Simulation summary

Q: What does hybrid DFT (HSE06) give for GeTe (germanium(II) telluride) [Pnma] (remark: doubtful: it includes the strain energy of another functional's geometry)?
A: The formation energy is -0.02 eV/atom.
Measurements on GeTe (R3m) find a formation enthalpy of -7.8 kcal/mol (298 K).

Task: estimate the DFT (PBEsol) result for Al5P3As2 [R3m].
Answer: mean atomic volume 21.4 Å³/atom

Task: estimate the DFT (PBEsol) result for InGa2Sb2P [Cmc21].
Answer: formation energy -0.13 eV/atom

Q: What does SCAN+rVV10 give for AgNaSn2Br6 [R3]?
A: The direction-averaged hole mass m_h (harmonic mean) is 1.099 mₑ.

Task: estimate the hybrid DFT (HSE06) result for W4Nb3Mo [Cm] (+0.75% (001) biaxial strain).
Answer: calculated band gap E_g 0.00 eV

Task: estimate the MACE-MPA-0+D3(BJ) (machine-learned potential) result for As4Se3 [R-3m] (at 6 GPa) (remark: without LO-TO splitting).
Answer: top zone-centre optical mode 247 cm^-1

Q: What does DFT (PBEsol) give for Pb3S2Se [C2/c]?
A: The Debye temperature from elastic wave velocities is 221.1 K.

Task: estimate the PET-MAD-S 1.6 (machine-learned potential) result for W2TiSi2C5 [R3m] (remark: without LO-TO splitting).
Answer: top zone-centre optical mode 769 cm^-1

Task: estimate the DFT-LDA result for ScInSb2Se6 [Pm].
Answer: bulk modulus K 38 GPa

Q: What does optB86b-vdW give for La2Rh3Au [R-3m]?
A: The formation energy is -0.69 eV/atom.

Q: What does DFT (r2SCAN) give for YCuS2 [P2/m]?
A: The wavenumber of the lowest-lying optical phonon at the Brillouin zone centre (negative if imaginary) is 84.54 cm^-1, the lattice thermal conductivity at room temperature, averaged over x, y and z is 2.546 W/m-K and the directionally averaged lattice thermal conductivity at room temperature without isotope scattering is 2.553 W/m-K.

Q: What does DFT (PBEsol) give for Zr3Mn2Pd [P4/mmm]?
A: The formation energy is -0.30 eV/atom.

Q: What does DFT (PBEsol) give for tetragonal magnesium difluoride (remark: without LO-TO splitting)?
A: The top zone-centre optical mode is 507 cm^-1.
In experiments on it, the highest zone-centre phonon is 511.2 cm⁻¹ (rutile, single crystal, 300 K, Raman spectroscopy).

Q: What does DFT (r2SCAN) give for ScGaN2 [P2/m]?
A: The formation energy is -1.14 eV/atom.

Task: estimate the DFT (r2SCAN) result for L10 AuCu [P4/mmm] (-1.6% axial strain in the [001] direction) (remark: doubtful: the k-mesh, or the interpolation on it, may be too coarse).
Answer: strain energy 1.263 meV per atom and uniaxial stress (+ tensile, − compressive) -0.660 GPa

Task: estimate the hybrid DFT (HSE06) result for MgCd2Zn3Se6 [Cm].
Answer: D_calc 4.974 g/cc, mean NN distance 2.508 angstrom, unit-cell parameter a 13.88 angstrom, unit-cell parameter b 4.160 angstrom, unit-cell edge length c 11.77 angstrom and lattice angle β of the conventional cell 115.5 °

Task: estimate the DFT (PBEsol) result for MgFeNi2C [P4/mmm].
Answer: formation energy -0.13 eV/atom

Task: estimate the DFT (r2SCAN) result for RbLiCdO2 [C2/m] (+1% (001) biaxial strain).
Answer: calculated minimum vertical band gap 1.743 eV

Q: What does PET-OMat-S (machine-learned potential) give for InAl3SbAs3 [P3m1] (+1.5% (10-10) biaxial strain)?
A: The mean atomic volume is 27.1 Å³/atom.

Task: estimate the HSEsol result for B2PSb [R3m].
Answer: calculated band gap E_g 0.90 eV

Task: estimate the DFT (PBEsol) result for Al4NP2Sb [P-4m2] (-0.8% (110) biaxial strain).
Answer: strain energy 1.095 meV per atom and average of the two in-plane principal stresses (tension taken as positive) -1.181 GPa

Task: estimate the hybrid DFT (HSE06) result for InWN3 [R3c] (cell parameters taken from YWN3).
Answer: calculated minimum vertical band gap 2.745 eV

Task: estimate the DFT (PBEsol) result for Ba2ScO3F [P4/nmm].
Answer: mean atomic volume 16.3 Å³/atom

Q: What does BLYP give for In3Al4As7 [R3m]?
A: The direction-averaged hole mass m_h (harmonic mean) is 0.132 mₑ.